Computed values

1. Ag2 Hf1 Te4 Tl2 (C222): r2SCAN+rVV10 magnetization M 0.00 μB/atom
2. Fe2(SO4)2(OH)·H2O (P1): r2SCAN+U (remark: the magnetic order is undecided) magnetization M 0.06 μB/atom
3. C2 Lu5 Na1 O4 (C2/m): r²SCAN magnetization M 0.00 μB/atom
4. (PI4)(PO2I2) (P1): optB86b-vdW magnetization M 0.00 μB/atom
5. Pd4 Rb1 Sr1 Tl2 (P2/m): r²SCAN magnetization M 0.00 μB/atom
6. Au1 Ge1 La1 (P6_3/mmc): GGA-PBE magnetization M 0.00 μB/atom
7. PbMnF6 (R-3m): r²SCAN magnetization M 0.00 μB/atom
8. Hg1 S4 Si1 Zn1 (I-4): r2SCAN+rVV10 magnetization M 0.00 μB/atom
9. Pt1 Rb2 Sb2 (Cmcm): GGA-PBE magnetization M 0.00 μB/atom
10. Ag1 F4 Rb1 (P4_2/m): PBE0 magnetization M 0.00 μB/atom
11. As1 Co1 Li1 Mn1 (F-43m): r²SCAN magnetization M 1.00 μB/atom
12. Hg4 S3 (C2): HSE06+D3 magnetization M 0.00 μB/atom
13. Hg2P2Se6 (P-31c): r2SCAN+rVV10 magnetization M 0.00 μB/atom
14. As2 Pb6 S11 (P-3): r²SCAN magnetization M 0.00 μB/atom
15. F6 P1 Rb1 (R-3): r²SCAN magnetization M 0.00 μB/atom
16. Au1 Na3 S2 (R-3c): r²SCAN magnetization M 0.00 μB/atom
17. Ag1 Cr1 Se2 (R3m): GGA-PBE magnetization M 0.00 μB/atom; vs measured: saturation moment per atom = 0.7 μB (hexagonal delafossite-type, polar R3m, single crystal, in a saturating field, pulsed-field magnetization)
18. rhombohedral ZnIn2S4: GGA-PBE magnetization M 0.00 μB/atom
19. F6 Ir1 Ni1 (R-3): r2SCAN+U magnetization M 0.38 μB/atom
20. Co1 O3 Sr2 (C2/m): r2SCAN+U magnetization M 0.00 μB/atom
21. B5 Cl3 Se9 (P1): r2SCAN+rVV10 magnetization M 0.00 μB/atom
22. HfRhSn (P-62c): r²SCAN magnetization M 0.00 μB/atom
23. Fe3 O10 Ti3 (Cm): r2SCAN+U magnetization M 0.00 μB/atom
24. B7 Gd2 Ir11 (Pm): r²SCAN magnetization M 0.71 μB/atom
25. Br3 Cu2 Tl1 (Cmcm): r²SCAN magnetization M 0.00 μB/atom
26. Cu5Fe3O6Cl2 (I-43m): r²SCAN magnetization M 0.00 μB/atom
27. Co1 In7 Ni14 (Amm2): r²SCAN magnetization M 0.00 μB/atom
28. Ca5 Hg3 (I4/mcm): GGA-PBE magnetization M 0.00 μB/atom
29. Hg1 Se4 Si1 Sr1 (Ama2): r2SCAN+rVV10 magnetization M 0.00 μB/atom
30. Cu1 Na6 O6 Pd2 (Immm): r²SCAN magnetization M 0.00 μB/atom
31. Cd1 Sb1 (P2_1/c): r²SCAN magnetization M 0.00 μB/atom
32. B2 Ca1 H8 (P4_12_12): HSE magnetization M 0.00 μB/atom